Within PET-OMAD-S (machine-learned potential), As_Sb× (next to 2 Al and 2 B) in triclinic BAlSbAs (space group P1) (48 atoms per supercell, pure elements as reference) is found to have an E_f of -0.52 eV.

Within rev-vdW-DF2, P_Se (site 1 of 6) in trigonal W₃MoSe₆Te₂ (space group P3m1) (x_P = 5.56%) (remark: doubtful) is found to have a total spin magnetic moment of the cell of 0.437 μB and a largest on-site spin moment of 0.061 μB.

Within HSE06@PBE, zinc-blende aluminum nitride(1 1 0) surface (t_film = 7.7 Å) is found to have a calculated band gap of 3.57 eV. Experiment gives bulk AlN (zincblende, F-43m) a band gap of 5.34 eV.

A sheet of MnPS3 (space group C2/m) (1 layer) was studied in r²SCAN+rVV10 (remark: not the ground state), where its electron affinity (EA) equals 4.84 eV.

Within SevenNet-l3i5 (machine-learned potential), monoclinic HfZrS₃Te (space group Cm) (remark: doubtful: it includes the strain energy of another functional's geometry) is found to have a heat of formation of -1.38 eV per atom.

Cl_O in cubic osmium trioxide (OsO₃) (space group Pm3̄m) (1 in every 24 substituted) was studied in PBE, where its lattice parameter along the a axis equals 3.749 Å, its average distance from the impurity site to the 2 nearest atoms equals 2.305 Å and its volume change per atom equals -0.697 %.

Within PBE, tetragonal MgTiCu₂(1 1 0) surface (space group P4/mmm) (t_film = 4.4 Å) is found to have a surface formation energy of 1.29 J m-2.

Within PBE, Ti_Zr in rhombohedral ZrTaSi₂ (space group R3̄m) (1 in every 7 substituted) is found to have an electronic density of states near the Fermi level (within about 0.4 eV) of 0.521 states/eV per atom.

Within HSE06@PBE, orthorhombic Ga₃PAs₂ (space group Imm2) is found to have a calculated largest eigenvalue gap in the neighborhood of the Fermi level of 1.685 eV and a calculated gap between the highest occupied and lowest unoccupied levels of 1.685 eV.

cubic NiIn₂ (space group Fm3̄m) was studied in r2SCAN, where its electronic density of states near the Fermi level (within about 0.4 eV) equals 0.450 states/eV per atom.

The (11-20) surface of Ga2Al3As5 (space group R3m) (8.1 Å film) was studied in PBE, where its mean nearest-neighbour (NN) spacing equals 2.463 Å, its slab thickness d between the centres of the outermost atoms equals 6.628 Å and its shortest interatomic contact equals 2.446 Å.

B20 PtAl(0 0 1) surface (t_film = 4.9 Å) was studied in PBEsol (remark: doubtful), where its electronic density of states near the Fermi level (within about 0.2 eV) equals 0.390 states/eV per atom.

Within MACE-MPA-0+D3(BJ) (machine-learned potential), Vac_O× (3-fold site) in ferroelectric orthorhombic zirconia (oxygen-rich, 24 atoms/cell) is found to have an E_f of 6.10 eV.

Within PBEsol, a freestanding sheet of Mn₂NiPtCl₈ (remark: not the ground state) is found to have a largest on-site spin moment of 4.210 μB.

A sheet of Y2Te2S was studied in LDA, where its ionization potential (IP) equals 5.87 eV.

A sheet of In3GaTe2SeS was studied in PET-OMAD-S (machine-learned potential), where its heat of formation equals -0.38 eV per atom.

Within rev-vdW-DF2, a neutral Au vacancy in L12 Cu3Au (space group Pm-3m) (32-atom cell, Au-rich) (remark: doubtful: it includes the strain energy of another functional's geometry) is found to have an E_f of 1.33 eV.

A slab model of the (112̄0) surface of InGaNAs (~7 Å thick, indexed on the ordered crystal's axes) was studied in PBEsol, where its electron affinity (EA) equals 4.36 eV.

Within HSE06@PBE, a neutral F interstitial in MgZn3O4 (space group Pm-3m) (32-atom cell) is found to have a calculated largest eigenvalue gap in the neighborhood of the Fermi level of 2.558 eV, a calculated gap between the highest occupied and lowest unoccupied levels of 2.558 eV, a total spin magnetic moment of the cell of 1 μB and a largest on-site spin moment of 0.308 μB. Experiment gives Mg0.25Zn0.75O (alloy, wurtzite, P63mc) a band gap of 3.8 eV (film, 300 K, optical absorption).

Within PBE, rhombohedral K₄ZnP₂(112̄0) surface (space group R3̄m) (t_film = 11.3 Å) is found to have a mean nearest-neighbour (NN) spacing of 2.785 Å, a slab thickness d between the centres of the outermost atoms of 8.641 Å and a shortest interatomic contact of 2.219 Å.

monoclinic ordered Ga₀.₅Al₀.₅N (space group Cm) was studied in PBE, where its lattice parameter along the a axis equals 11.65 Å, its unit cell dimension b equals 3.173 Å, its lattice constant c equals 5.490 Å, its density equals 4.626 g cm⁻³, its mean nearest-neighbour (NN) spacing equals 1.918 Å and its average bond length from Ga to its 4 closest atoms equals 1.964 Å.

rock-salt RbCl (space group Fm-3m) was studied in PBEsol, where its highest phonon frequency at q = 0 for the cell used in the calculation equals 123.5 1/cm.

Within PBE, trigonal Au₃AgIn (space group P3m1) is found to have a lattice parameter along the a axis of 4.600 Å, a lattice constant c of 5.743 Å, a density of 12.84 g cm⁻³, a mean nearest-neighbour (NN) spacing of 2.786 Å and a shortest interatomic contact of 2.767 Å.

Within PBE+D3(BJ), a freestanding sheet of monoclinic ordered W₀.₅Mo₀.₅S₂ (space group Cm) (1L) is found to have an electron affinity (EA) of 4.01 eV.

As_Se in hexagonal MoSeTe (space group P6̄m2) (x_As = 25%) was studied in rev-vdW-DF2, where its lattice parameter along the a axis equals 3.422 Å, its lattice constant c equals 13.25 Å, its average distance from the impurity site to the 3 nearest atoms equals 2.566 Å and its volume change per atom equals -1.767 %.

monoclinic TiNbGe₂Si₂(1 0 0) surface (space group C2) (t_film = 6.4 Å) was studied in revPBE (remark: doubtful: it includes the strain energy of another functional's geometry), where its surface formation energy equals 1.56 J m-2.

Taᵢ× in lacunar spinel GaTa₄Se₈ (26-site supercell) was studied in PBEsol, where its electronic density of states near the Fermi level (within about 0.4 eV) equals 0.374 states/eV per atom.

rhombohedral lithium niobate(112̄0) surface (space group R3c) (t_film = 5.1 Å) was studied in PBEsol, where its electron affinity (EA) equals 3.25 eV. In experiments on LiNbO3 (R3c), the electron affinity is 1.5 eV.

A freestanding sheet of rhombohedral InSbSeTe₂ (space group R3m) (1L) was studied in optB86b-vdW, where its calculated band gap equals 0.48 eV.

tetragonal LaSi₂NbO₈(1 0 0) surface (space group I4̄m2) (t_film = 10.4 Å) was studied in PBE, where its electron affinity (EA) equals 4.52 eV.

Within PBE, trigonal Cd₃SeTe₂(112̄0) surface (space group P3m1) (t_film = 6.7 Å) (remark: doubtful: it includes the strain energy of another functional's geometry) is found to have a surface formation energy of 0.20 J m-2.

Within HSE06+D3(BJ), Au substituting for Cd in CdHgSTe (space group Pmm2) (under +2% of biaxial strain in the (001) plane ({001} on the underlying tetragonal axes), 12.5% Au) is found to have a total spin magnetic moment of the cell of 1.005 μB and a largest on-site spin moment of 0.177 μB.